Simulation summary

At the GFN1-xTB (tight binding) level, palladium (10 GPa) shows a volume of 14.9 Å³ per atom. In experiments on Pd (Fm-3m) at ambient pressure, the volume is 14.71 Å³/atom (diffraction).